Calculations on ThMn12-type titanium beryllide with BEEF-vdW yield a volume of 8.6 Å³/atom.
Calculations on CsCl-type TmAu (Pm-3m) with DFT (PBEsol) yield a volume of 21.4 Å³/atom. When it is measured, the volume is 21.73 Å³/atom (diffraction).
Calculations on HoPt3 (Pm-3m, cubic) with DFT (PBEsol) yield a volume of 16.6 Å³/atom. Experiment gives it a volume of 16.71 Å³/atom (diffraction).
Calculations on Mn3Al2Si3O12 (Ia-3d, cubic) with PBE+D3 (remark: D3 may have made this false) yield a volume of 9.8 Å³/atom. In the lab, it shows a volume of 9.81 Å³/atom (348 K, diffraction).
With DFT (PBEsol), we obtain for Heusler Ru2MnGa a volume of 12.9 Å³/atom.
Calculations on AlH3 (aluminum hydride) (R-3c, rhombohedral) with HSE06 hybrid DFT yield a volume of 8.2 Å³/atom. In the lab, AlH3 (Pnnm) shows a volume of 9.52 Å³/atom (293 K, diffraction).
With PBE0, we obtain for Nb3Ir (Pm-3n) a volume of 16.9 Å³/atom. Experimentally, Nb3Ir (Pm-3n) has a volume of 16.92 Å³/atom (diffraction).
With rev-vdW-DF2, we obtain for ReB4 (rhenium tetraboride) (P63/mmc, hexagonal) a volume of 8.0 Å³/atom.
Calculations on hexagonal Laves phase zirconium dialuminide with PET-OMat (a learned potential that was trained on PBE), at its own relaxed structure and not DFT's yield a volume of 17.7 Å³/atom.
Calculations on MoPt (Pmma, orthorhombic) with BEEF-vdW yield a volume of 15.5 Å³/atom.
With revTPSS, we obtain for CsInTe2 (C2/c) a volume of 44.3 Å³/atom. Experiment gives CsInTe2 (C2/c) a volume of 42.56 Å³/atom (293 K, diffraction).
With B3LYP, we obtain for TmAu2 (I4/mmm, tetragonal) a volume of 21.2 Å³/atom. In experiments on it, the volume is 19.69 Å³/atom (diffraction).